Computed values

vdW-DF-C09 predicts that orthorhombic Pb₂Li₇ [Cmmm, No. 65] (uniaxial strain ε = +0.75% along [100]) has a density of states within about 0.4 eV of the Fermi level of 0.199 states/eV per atom.
GGA-PBE gives monoclinic Nb₂W₂STe₇ [Cm, No. 8] (remark: doubtful) a density of states within about 0.4 eV of the Fermi level of 0.511 states/eV per atom.
GGA-PBEsol gives rhombohedral SrSiP [R3, No. 146] (remark: doubtful: the average over energy may be far from the value at the Fermi level itself, and can even change the other way) a density of states within about 0.4 eV of the Fermi level of 0.408 states/eV per atom.
LDA predicts that tetragonal Al₂FeLa₃O₉ [P4/mmm, No. 123] (P = 4 GPa) has a density of states within about 0.4 eV of the Fermi level of 0.182 states/eV per atom and a spin polarisation near the Fermi level of -56.84 %.
GGA-PBEsol predicts that orthorhombic SnPtLa [Pnma, No. 62] (same cell size and shape as CePtSn) has a density of states within about 0.4 eV of the Fermi level of 0.607 states/eV per atom.
GGA-PBE predicts that MoRuN2 [Pnnm] (remark: doubtful: the cells may differ in a second way, such as a distortion that only some of them made, so their differences needn't come from the stated change) has a density of states within about 0.4 eV of the Fermi level of 0.707 states/eV per atom and an energy relative to the Cmc21 order of 22.81 meV/atom.
LDA predicts that tetragonal CuTiPtMo₉ [P4mm, No. 99] has a density of states within about 0.4 eV of the Fermi level of 0.828 states/eV per atom.
rev-vdW-DF2 predicts that PdSeS [Pca21] (+2% biaxial strain in the (001) plane, other dimensions held) (remark: doubtful) has a density of states within about 0.4 eV of the Fermi level of 0.233 states/eV per atom.
LAK predicts that WZrSe4 [Pmn21] has a density of states within about 0.4 eV of the Fermi level of 0.499 states/eV per atom.
PBE+D3(BJ) predicts that hexagonal VBiS₄ [P-6m2, No. 187] (magnetic ordering: ferromagnetic) has a density of states within about 0.4 eV of the Fermi level of 0.686 states/eV per atom, a spin polarisation near the Fermi level of -9.50 % and a largest spin moment on one atom of 0.796 μB.
GGA-PBE predicts that hexagonal Ru₂Hf₂AsP [P-6, No. 174] has a density of states within about 0.4 eV of the Fermi level of 0.472 states/eV per atom.
r²SCAN gives monoclinic Ga₃Sc₄PN₈ [Pm, No. 6] a density of states within about 0.4 eV of the Fermi level of 0.140 states/eV per atom.
LDA predicts that orthorhombic Ni₄SiGe₃ [Pmn2₁, No. 31] has a density of states within about 0.4 eV of the Fermi level of 0.292 states/eV per atom.
GGA-PBE predicts that tetragonal Ti₂TaBa₃O₉ [P4/mmm, No. 123] (uniaxial strain ε = -4.5% along [100]) (remark: doubtful) has a density of states within about 0.4 eV of the Fermi level of 0.193 states/eV per atom and a spin polarisation near the Fermi level of 5.15 %.
GGA-PBEsol gives Co15Al4 [P4/mmm] (-1% biaxial strain in the (001) plane) a density of states within about 0.4 eV of the Fermi level of 1.461 states/eV per atom, a spin polarisation near the Fermi level of -66.02 %, a largest spin moment on one atom of 1.796 μB, an energy relative to the unstrained cell of 0.334 meV/atom and a mean in-plane stress, positive in tension of -0.538 GPa.
PBE+SOC predicts that monoclinic Sn₃Si₄C₅Ge₂ [Cm, No. 8] (P = 4.5 GPa) has a density of states within about 0.4 eV of the Fermi level of 0.160 states/eV per atom.
LDA gives monoclinic Mn₅Se₈ [C2/m, No. 12] a density of states within about 0.4 eV of the Fermi level of 0.811 states/eV per atom, a spin polarisation near the Fermi level of -0.87 % and a largest spin moment on one atom of 2.355 μB.
GGA-PBE gives ScTaC2 [Fd-3m] a density of states within about 0.4 eV of the Fermi level of 0.153 states/eV per atom.
RPBE gives Ta3VC4 [P21/m] a density of states within about 0.4 eV of the Fermi level of 0.381 states/eV per atom.
GGA-PBE gives orthorhombic CdNiPd₂ [Pmm2, No. 25] (ferromagnetic (001) planes stacked antiferromagnetically) (remark: doubtful) a density of states within about 0.4 eV of the Fermi level of 0.912 states/eV per atom.
r²SCAN gives trigonal W₃TaS₇Se [P3m1, No. 156] a density of states within about 0.4 eV of the Fermi level of 0.170 states/eV per atom.
r2SCAN+SOC predicts that trigonal TiZr₅N₆ [P-3m1, No. 164] has a density of states within about 0.4 eV of the Fermi level of 0.332 states/eV per atom.
GGA-PBEsol gives orthorhombic PdTi [Pmma, No. 51] (P = 9 GPa) a density of states within about 0.4 eV of the Fermi level of 1.132 states/eV per atom.
r²SCAN gives orthorhombic In₃Au₂Pd [Cmmm, No. 65] (ε_biax = -2% in the (100) plane) (remark: doubtful) a density of states within about 0.4 eV of the Fermi level of 0.350 states/eV per atom and an energy relative to the unstrained cell of 6.089 meV/atom.
r²SCAN predicts that CuO2 [Fd-3m] has a density of states within about 0.4 eV of the Fermi level of 0.623 states/eV per atom, a spin polarisation near the Fermi level of 67.71 % and a largest spin moment on one atom of 0.365 μB.
r²SCAN gives trigonal VNb₂Ta₃N₆ [P3, No. 143] a density of states within about 0.4 eV of the Fermi level of 0.137 states/eV per atom.
r2SCAN+rVV10 gives V2WMoS8 [Pmm2] (+1.5% biaxial strain in the (010) plane) (remark: doubtful) a density of states within about 0.4 eV of the Fermi level of 0.429 states/eV per atom.
GFN1-xTB (tight binding) predicts that Ge3Si3C2 [Pmm2] (+3.6% biaxial strain in the (001) plane, other dimensions held) has a density of states within about 0.4 eV of the Fermi level of 0.136 states/eV per atom.
LDA gives tetragonal Fe₅B₂P [I4/mcm, No. 140] a density of states within about 0.4 eV of the Fermi level of 1.079 states/eV per atom, a spin polarisation near the Fermi level of -33.97 % and a largest spin moment on one atom of 1.573 μB. In experiments on it, the ordered moment is 1.73 μB (tetragonal, for Fe, magnetization).
GGA-PBEsol predicts that tetragonal PdPt₃Fe₁₂ [I4/mmm, No. 139] (uniaxial strain ε = -1% along [001]) has a density of states within about 0.4 eV of the Fermi level of 1.182 states/eV per atom, a spin polarisation near the Fermi level of -31.22 %, a largest spin moment on one atom of 2.637 μB, an energy relative to the unstrained cell of 0.203 meV/atom and a uniaxial stress, positive in tension of -0.645 GPa.
revPBE gives TiZn2 [P63/mmc] (-1.5% uniaxial strain along [11-20]) a density of states within about 0.4 eV of the Fermi level of 0.634 states/eV per atom, a spin polarisation near the Fermi level of -11.68 % and a largest spin moment on one atom of 1.007 μB.
GGA-PBEsol predicts that monoclinic Al₄Ti₈CN₃ [P2/m, No. 10] (ε_biax = +1% in the (001) plane) (remark: doubtful: the average over energy may be far from the value at the Fermi level itself, and can even change the other way) has a density of states within about 0.4 eV of the Fermi level of 0.445 states/eV per atom.